formula, space group, case, method, remark, V/N [Å³ per atom], measured
RbN3, P4/mmm, -, DFT (PBEsol), -, 19, -
Ta4AuSiC2, "P-6m2, No. 187", -, r²SCAN+SOC, -, 14, -
Zr2Ni2GaSb, "I-42d, No. 122", -, DFT (PBEsol), -, 18, -
AgIn4AlSe8, P-42m, -, r²SCAN+SOC, -, 28, -
Si2CSn, Fmm2, -1.5% biaxial strain in the (010) plane, PET-OMAD-S (machine-learned potential), -, 18, -
NaLi2Se2S7, Imm2, -, HSE06 hybrid DFT, -, 22, -
Mn2OSe, I-42d, -, r2SCAN meta-GGA, not the ground state, 19, -
Ca4SnPbTe6, "C2/m, No. 12", -, DFT-LDA, -, 31, -
Ti2CSb, P63/mmc, -, DFT-LDA, -, 14, -
ordered Al0.25In0.75Se, "Pm-3m, No. 221", -, SOGGA, -, 23, -
Y3AlSe2, C2/m, -, DFT (PBEsol), -, 24, -
AgLi2LaP2, "P-3m1, No. 164", +3% uniaxial strain along [0001], PET-MAD-S 1.6 (machine-learned potential), -, 18, -
Zr2FeHg, "P4/mmm, No. 123", -, PET-OMat-S (machine-learned potential), -, 19, -
CaVPt2Sn, I-4m2, -, vdW-DF3-opt2, -, 20, -
BaSe3, P-421m, -, r2SCAN meta-GGA, -, 29, volume = 28.15 Å³/atom (diffraction)
MgAgBi, "P4/nmm, No. 129", -, r2SCAN meta-GGA, -, 24, -